- tetragonal sodium iodide NaI3 in I4/mmm, no. 139: PET-OMAD-S (machine-learned potential) (remark: doubtful: it includes the strain energy of another functional's geometry) energy of formation -0.7 eV/atom
- tetragonal chromium titanium hafnium nitride CrTiHfN3 in I4mm, no. 107: DFT (PBE) density of states within about 0.2 eV of the Fermi level 0.361 states/eV per atom, spin polarisation near the Fermi level -9.62 %, largest spin moment on one atom 2.141 μB
- orthorhombic tantalum niobium nitride TaNb3N4 in Pmm2, no. 25: DFT (PBEsol) longest distance from Nb to its first shell of neighbours 2.202 Å
- orthorhombic copper tantalum sulfide CuTaS3 in Pnma, no. 62, -2% biaxial strain in the (001) plane: DFT (PBEsol) energy relative to the unstrained cell 6.375 meV/atom, mean in-plane stress, positive in tension -2.634 GPa
- hexagonal Nb-Mo-Rh compound NbMoRh6 in P-6m2, no. 187: DFT (PBEsol) energy of formation -0.4 eV/atom
- hexagonal La2O2S in P-3m1, no. 164: MACE-MPA-0 (machine-learned potential) volume 20 Å³/atom; vs experimental value: volume 19.70 Å³/atom (diffraction)
- tetragonal Ga5P4As in I-4, no. 82: DFT (PBEsol) computed band gap 1.4 eV; vs experimental value: Ga5P4As (alloy, F-43m): band gap 2.2 eV (300 K)
- Ni2Ge in P63/mmc, at 3 GPa: DFT (PBEsol) lattice constant a 3.958 Å, lattice constant c 4.983 Å, density 9.337 g/cm³, mean distance to the nearest neighbour 2.354 Å, shortest distance from Ge to its first shell of neighbours 2.285 Å, longest distance from Ge to its first shell of neighbours 2.602 Å; vs experimental value: Ni2Ge (NiAs type, P63/mmc) at ambient pressure: a = 3.95, c = 5.04 Å (composition may deviate from nominal)
- tin oxide SnO, atomically thin sheet: DFT-LDA electron affinity 2.7 eV
- orthorhombic Ni-Cu compound Ni3Cu in Cmmm, no. 65: DFT (PBE) energy of formation 0.1 eV/atom
- rhombohedral bismuth scandium aluminum oxide BiScAl2O6 in R3, no. 146, on the lattice of BiFeAl2O6: DFT (PBEsol) computed smallest direct gap 3.055 eV
- trigonal TaW2CN2 in P3m1, no. 156, at 2 GPa: DFT (r2SCAN) (remark: doubtful) lattice constant c 18.20 Å
- LiOH in P4/nmm, -2.4% uniaxial strain along [110]: r2SCAN+D3(BJ) volume 8 Å³/atom; vs experimental value: unstrained LiOH (P4/nmm): volume 9.08 Å³/atom (diffraction)
- rhombohedral bismuth scandium oxide BiScO3 in R3m, no. 160: DFT (PBE) volume 15 Å³/atom; vs experimental value: BiScO3 (C2): volume 13.73 Å³/atom (diffraction)
- YScSb4 in Amm2, -1.2% biaxial strain in the (100) plane: DFT (PBE) longest distance from Sc to its first shell of neighbours 3.208 Å
- Sn3Se5S, atomically thin sheet, +3% biaxial strain in its plane: DFT (PBE) (remark: doubtful) ionization energy 6.3 eV
- zincblende InAs: PBE+D3 volume 29 Å³/atom; vs experimental value: volume 27.79 Å³/atom (diffraction)
- Hf3SSe5, sheet: revTPSS electron affinity 5.0 eV
- TaNbP2 in P-6m2: DFT (PBEsol) (remark: without LO-TO splitting) top optical phonon 405 cm-1
- monoclinic platinum gold silicide PtAuSi2 in P2_1/m, no. 11: SevenNet-l3i5 (machine-learned potential) (remark: without LO-TO splitting) top optical phonon 377 cm-1
- PdSe in Fm-3m: WC elastic constant C44 7.36 GPa, Poisson's ratio (Hill average) 0.404
- rhombohedral rubidium tantalum oxide RbTaO3 in R3m, no. 160: MACE-MPA-0 (machine-learned potential) volume 14 Å³/atom; vs experimental value: RbTaO3 (C2/m): volume 16.53 Å³/atom (diffraction)
- monoclinic lead ruthenium tin oxide Pb2RuSnO6 in C2/m, no. 12: DFT (PBE) (remark: doubtful: it includes the strain energy of another functional's geometry) energy of formation -1.1 eV/atom
- h-BN in P6_3/mmc, no. 194, +1.6% uniaxial strain along [11-20]: rev-vdW-DF2 computed smallest direct gap 3.476 eV; vs experimental value: BN (hexagonal (layered), P63/mmc): smallest direct gap 6.42 eV (film, 300 K, photocurrent excitation spectroscopy)
- TaVS2 in R-3m: SevenNet-l3i5 (machine-learned potential) (remark: doubtful: it relaxed to a cell whose proportions differ from the given one's by over 8%) bulk modulus 161 GPa
- alpha-Ga2O3 in R-3c, at 6 GPa: GFN1-xTB (tight binding) volume 10 Å³/atom; vs experimental value: Ga2O3 (C2/m) at ambient pressure: volume 10.44 Å³/atom (273 K, diffraction)
- LiLa2ZnIn2 in P-6m2, on the lattice of LiGd2ZnIn2: DFT (PBE) density of states within about 0.2 eV of the Fermi level 0.986 states/eV per atom
- monoclinic SiO2 in Cc, no. 9, at 2 GPa: MACE-MPA-0 (machine-learned potential) volume 15 Å³/atom; vs experimental value: SiO2 (Cc) at ambient pressure: volume 14.65 Å³/atom (diffraction)
- rhombohedral InPO3 in R3m, no. 160: rev-vdW-DF2 volume 12 Å³/atom
- orthorhombic Cr2OSeI2 in Pmm2, no. 25: rev-vdW-DF2 density 5.282 g/cm³, mean distance to the nearest neighbour 2.394 Å, lattice constant a 3.516 Å, lattice constant b 4.781 Å, lattice constant c 8.468 Å, mean distance from the I site to its 2 nearest neighbours 2.737 Å
- cubic HfSTe in F-43m, no. 216: DFT-LDA computed band gap 0.0 eV
- monoclinic Mo4S3Se5 in Pm, no. 6, +1% uniaxial strain along [100], other dimensions held: vdW-DF-C09 computed smallest direct gap 1.238 eV